With r2SCANh, we obtain for Zr2TiVS8 [P-3m1] a largest single-site spin moment (m_max) of 1.313 Bohr magnetons.
Calculations on FePt4Zn [P4/mmm, no. 123] (-3% biaxial strain parallel to (001)) with PBEsol yield an atomic volume of 14 Å³ per atom.
Calculations on Cd3STe2 [Imm2, no. 44] with r2SCAN yield an average electron effective mass of 0.10 m_0.
Calculations on RbCuSe [P6_3/mmc, no. 194] with HSE06 yield a calculated direct band gap of 1.300 eV and a median optical excitation energy of 5.550 eV.
Calculations on C5H5FBrN [P21/m] (at 1.5 GPa) with HSE06+D3 (remark: doubtful) yield an average electron effective mass of 1.99 m_0.
Calculations on Ga2Al2NP3 [Cm, no. 8] (-1% biaxial strain parallel to (100)) with PBEsol yield an atomic volume of 17 Å³ per atom.
Calculations on AuAlTe2 [I-42d, no. 122] with PBEsol+D3(BJ) yield a formation enthalpy of -0.1 eV per atom.
With r2SCAN, we obtain for TiVGe2 [Pmm2, no. 25] a maximum distance from V to its first-shell neighbors of 2.932 Å.
With SCAN+rVV10, we obtain for In3BP4 [Amm2] a calculated energy gap of 0.3 eV.
With r2SCAN, we obtain for PbGe4SiN8 [I-4] (-0.8% uniaxial strain along [001]) a ΔE vs. the undeformed cell of 0.391 meV atom⁻¹ and an axial stress under uniaxial loading (tensile positive) of -1.200 GPa.
With HSE06, we obtain for Y3NbO7 [Pnma, no. 62] a calculated direct band gap of 4.628 eV, a modulus of rigidity (Hill average) of 80.17 GPa, a Young's modulus E in the Hill approximation of 201.6 GPa, a Hill-averaged Poisson ratio of 0.257, a vL (polycrystal) of 6.738 km/s and a polycrystalline shear wave velocity of 3.852 km/s. In the lab, Y3NbO7 (Fm-3m) shows a Young's modulus of 236 GPa.
With PBEsol, we obtain for Cs2PbCrCl6 [Fm-3m, no. 225] (spin-polarized, FM) a formation enthalpy of -1.5 eV per atom.
With PET-OMat-S (machine-learned potential), we obtain for Pd9NiAg2 [P4/mmm] a lowest zone-center optical phonon frequency (negative if imaginary) of 67.56 cm-1.
Calculations on C5H3Br2N [Fmm2, no. 42] with r2SCAN+D3(BJ) yield a formation enthalpy of 0.0 eV per atom.
With MACE-MPA-0 (machine-learned potential), we obtain for Ti2W7 [P-3m1] (+3.6% uniaxial strain along [1-100], other dimensions held) a ΔE vs. the undeformed cell of 26.05 meV atom⁻¹ and an axial stress under uniaxial loading (tensile positive) of 13.65 GPa.
Calculations on BaSrAs2O6 [Cm, no. 8] with r2SCAN yield an E_onset (α = 10 μm⁻¹) of 2.477 eV, a reflectivity at 589 nm of 18.04 %, a refractive index at 589 nm of 2.476, a 589 nm extinction coefficient of 0.009, a refractive index at 193 nm of 2.138 and a 193 nm extinction coefficient of 0.410.
With HISS, we obtain for C8H12 [C2/c, no. 15] (P = 6 GPa) a calculated direct band gap of 7.956 eV and a hole effective mass (harmonic mean over directions) of 3.749 m_0.
With HSE06, we obtain for Sc2PtCu2 [I4/mmm, no. 139] (under uniaxial strain of -0.8% in the [110] direction) a density of states within about 0.2 eV of the Fermi energy of 0.344 states/eV per atom.
Calculations on Zn7CuO8 [P4/mmm, no. 123] (+2% biaxial strain parallel to (110)) with r2SCAN yield a density of states within about 0.4 eV of the Fermi energy of 0.076 states/eV per atom, a spin polarization P close to the Fermi level of -79.63 %, a largest single-site spin moment (m_max) of 0.640 Bohr magnetons, a ΔE vs. the undeformed cell of 7.379 meV atom⁻¹ and a ⟨σ∥⟩ (tension positive) of 6.021 GPa.
With LDA, we obtain for SnSi2C3 [P3m1, no. 156] a density of states within about 0.2 eV of the Fermi energy of 0.245 states/eV per atom.
With HSE06, we obtain for NbAu [P4/mmm, no. 123] (-1% biaxial strain parallel to (001)) an atomic volume of 17 Å³ per atom.
With MACE-MPA-0 (machine-learned potential), we obtain for Sc6GeC [P2/m] a compression modulus of 57 GPa.
With LDA, we obtain for MnRh [Pm-3m, no. 221] (parallel (FM) spin order) an atomic volume of 13 Å³ per atom. In the lab, MnRh (Pm-3m) shows a volume of 14.20 Å³/atom (diffraction).
Calculations on Ti5Au [C2/m, no. 12] with r2SCAN yield an atomic volume of 17 Å³ per atom.
Calculations on B-Ta2O5 (under uniaxial strain of +1.5% in the [100] direction) with PBEsol yield a ΔE vs. the undeformed cell of 1.895 meV atom⁻¹ and an axial stress under uniaxial loading (tensile positive) of 3.732 GPa.
Calculations on Ga2Al2SbAs3 [P3m1] with r2SCAN yield a ρ_calc of 4.590 g cm⁻³, a ⟨dNN⟩ of 2.485 Å, a cell parameter a of 4.086 Å, a cell length c of 13.51 Å and a mean Sb-site bond distance (CN = 4) of 2.603 Å.
Calculations on Rh4Au2Ni5 [P-1, no. 2] with MACE-MPA-0 (machine-learned potential) (remark: without LO-TO splitting) yield a highest Γ-point phonon frequency of 204 cm-1.
Calculations on VCrPt6 [P4/mmm, no. 123] (+0.75% biaxial strain parallel to (001)) with HSE06 yield a calculated energy gap of 0.0 eV.
With r2SCAN, we obtain for NbIr [Pmma, no. 51] an atomic volume of 16 Å³ per atom. When NbIr (P4/mmm) is measured, the volume is 15.65 Å³/atom (diffraction).
With LDA, we obtain for Co2NiCu [P4mm] a μ_orb of the most magnetic element of 0.069 Bohr magnetons.
Calculations on Cs2NpI6 [Fm-3m, no. 225] with sX-LDA (remark: doubtful) yield a hole effective mass (harmonic mean over directions) of 0.903 m_0.
With rSCAN, we obtain for Hf4CdGaN2 [P-6m2, no. 187] a density of states within about 0.2 eV of the Fermi energy of 0.326 states/eV per atom.